Calculated properties

Task: estimate the BLYP result for cubic LiPd$_{2}$Sn (space group Fm-3m, cubic).
Answer: volume per atom 17.0 Å^3/atom
Experiment gives it a volume of 15.36 Å³/atom (diffraction).

Task: estimate the optB86b-vdW result for tetragonal InSi (space group I-4m2, tetragonal) (remark: doubtful: it includes the strain energy of another functional's geometry).
Answer: ΔH$_{f}$ 0.40 eV/atom

Q: What does DFT (r2SCAN) give for trigonal Mg$_{2}$PbSSe$_{2}$ (space group P-3m1, trigonal)?
A: The ΔH$_{f}$ is -1.20 eV/atom.

Task: estimate the optB88-vdW result for rhombohedral In$_{2}$SSe (space group R3m, rhombohedral) (remark: doubtful: the gap is so narrow that the bands may be inverted).
Answer: conduction-band effective mass 0.08 m_0

Task: estimate the DFT-PBE result for monoclinic Nb$_{2}$O$_{8}$TaV (space group P2/m, monoclinic).
Answer: density of states within about 0.4 eV of the Fermi energy 0.461 states/eV per atom, spin polarization ratio near the Fermi energy 33.98 % and max. atomic spin moment m$_{s}$ 1.570 μ_B

Task: estimate the PBE0@PBE result for tetragonal O$_{6}$SnSr$_{2}$Zr (space group P4/mmm, tetragonal) (P = 6 GPa).
Answer: calculated lowest direct bandgap 6.726 eV

Q: What does DFT-PBEsol give for rhombohedral O$_{12}$Pb$_{3}$Si$_{3}$W (space group R3, rhombohedral) (lattice parameters set to Pb$_{3}$Ge$_{3}$WO$_{12}$ values)?
A: The mean NN distance is 1.785 Å and the mean Si-site bond distance (CN = 4) is 1.646 Å.

Task: estimate the DFT-PBE result for rhombohedral CdCoO$_{2}$ (space group R3m, rhombohedral) (remark: not the ground state).
Answer: crystal density 5.926 g/cm³, mean NN distance 2.018 Å, unit-cell edge length a 3.393 Å, cell length c 17.15 Å and mean Co-site bond distance (CN = 4) 2.008 Å

Task: estimate the DFT (LDA) result for cubic AuHgPd$_{2}$ (space group Fm-3m, cubic).
Answer: volume per atom 16.0 Å^3/atom

Q: What does optB88-vdW give for tetragonal CoCuNi$_{6}$ (space group P4/mmm, tetragonal)?
A: The magnetic moment is 0.61 μ_B/atom.

Q: What does optB88-vdW give for monoclinic Ge$_{9}$Si$_{2}$Sn (space group Cm, monoclinic)?
A: The volume per atom is 24.5 Å^3/atom.

Task: estimate the DFT (LDA) result for Ba4CaSn5O15 (space group P4/mmm).
Answer: volume per atom 13.5 Å^3/atom